Computed values

[HSE06 hybrid DFT] Cs2Sc2NpTe6 (C2/m): computed band gap = 1.41 eV
[r2SCAN meta-GGA] EuCo2Al9 (P6/mmm): computed band gap = 0.00 eV
[HSE06 hybrid DFT] Ba3Bi2FeO9 (P-3m1): computed band gap = 0.00 eV
[r2SCAN meta-GGA] V2W7 (P-3m1): computed band gap = 0.00 eV
[HSE06 hybrid DFT] Chevrel MgMo6S8: computed band gap = 0.00 eV; vs expt.: band gap = 0 eV (Chevrel, a metal, no gap)
[HSE06 hybrid DFT] TlCrMo2O8 (Pnma): computed band gap = 4.25 eV
[HSE06 hybrid DFT] Na2Li2SrBi2 (R-3m): computed band gap = 0.87 eV
[HSE06 hybrid DFT] Na2TiPoO6 (R3): computed band gap = 2.86 eV
[r2SCAN+U] Ba2Sm2Fe4O11 (Cmmm) (remark: 4f levels left out): computed band gap = 2.34 eV
[r2SCAN+rVV10] C26H20FeN10O4S2 (P-1): computed band gap = 0.38 eV
[HSE06 hybrid DFT] LuCu6O8 (Fm-3m): computed band gap = 0.00 eV
[HSE06 hybrid DFT] AgSbO3 (Fd-3m): computed band gap = 2.11 eV; vs expt.: optical gap = 2.3 eV (at room temperature, by spectroscopic ellipsometry, on a polished pressed pellet)
[HSE06 hybrid DFT] CrFe2C (Pnma): computed band gap = 0.00 eV
[HSE06 hybrid DFT] Ge2Sb2Se5 (P-3m1): computed band gap = 0.46 eV
[HSE06 hybrid DFT] Li4US5 (I4/m): computed band gap = 2.06 eV
[HSE06 hybrid DFT] BiP2O7 (P2_1/c): computed band gap = 0.00 eV
[r2SCAN meta-GGA] Ni6Ir2Ge (P-1): computed band gap = 0.00 eV
[HSE06 hybrid DFT] NaLi2UCl6 (R3): computed band gap = 3.47 eV
[HSE06 hybrid DFT] ScBeB14 (Imma): computed band gap = 0.00 eV
[HSE06 hybrid DFT] K3Y(AsO4)2 (P-3m1): computed band gap = 5.87 eV
[r2SCAN meta-GGA] Li2PmNpO6 (R-3) (remark: 4f levels left out): computed band gap = 1.42 eV
[HSE06 hybrid DFT] BaAgMgF6 (C2/m): computed band gap = 3.02 eV
[r2SCAN meta-GGA] Ta2NbB4 (Immm): computed band gap = 0.00 eV
[r2SCAN+rVV10] C15H13NO7S (P-1): computed band gap = 2.25 eV